First-principles data

[WC] monoclinic Ti3Se2O4 (space group C2): volume = 24.4 Å³ per atom
[r2SCAN meta-GGA] Nb3Ir (space group Pm-3n), -2.4% biaxial strain in the (001) plane: volume = 16.5 Å³ per atom; vs measured: unstrained Nb3Ir (Pm-3n): volume 16.92 Å³/atom (diffraction)
[SevenNet-0 (machine-learned potential)] triclinic Sc2InGaO6 (space group P1), P1-ordered, unlike-pair fraction 57%: volume = 12.4 Å³ per atom
[DFT (PBE)] monoclinic BeCd2ZnSe4 (space group Pm), -0.75% (100) biaxial strain: volume = 24.5 Å³ per atom
[DFT-LDA] rhombohedral BiSbSe3 (space group R3m): volume = 25.3 Å³ per atom
[DFT (PBE)] Sn (space group I4/mmm): volume = 39.0 Å³ per atom; vs measured: Sn (I41/amd): volume 27.06 Å³/atom (298 K, diffraction)
[MACE-MPA-0 (machine-learned potential)] orthorhombic tantala (space group Cmmm): volume = 14.2 Å³ per atom; vs measured: Ta2O5 (Pmmm): volume 12.73 Å³/atom (diffraction)
[r2SCAN meta-GGA] Hf5Te4 (space group I4/m): volume = 24.1 Å³ per atom
[GFN1-xTB (tight binding)] titania(B), uniaxial [010] strain of -1%: volume = 10.5 Å³ per atom; vs measured: unstrained TiO2 (P42/mnm): volume 10.39 Å³/atom (300 K, diffraction)
[PET-OMat-S (machine-learned potential)] rhombohedral K4ZnP2 (space group R-3m): volume = 35.0 Å³ per atom; vs measured: volume 34.53 Å³/atom (diffraction)
[DFT-LDA] monoclinic ordered In0.6Ga0.4As (space group Cm): volume = 25.5 Å³ per atom
[DFT (PBE)] monoclinic In4GaAlP6 (space group Cm), uniaxial [100] strain of -1.5%: volume = 24.5 Å³ per atom
[MACE-MPA-0+D3(BJ) (machine-learned potential)] rhombohedral Al2InGaO6 (space group R3), under 4 GPa: volume = 9.7 Å³ per atom
[rev-vdW-DF2] monoclinic AlB2N3 (space group Cm), -2.4% (001) biaxial strain: volume = 8.8 Å³ per atom
[r²SCAN+rVV10] PbSrHfSnO6 (space group Pmmm): volume = 13.6 Å³ per atom
[DFT (PBE)] CsB2C6 (space group Amm2), +0.8% uniaxial strain along [010]: volume = 15.7 Å³ per atom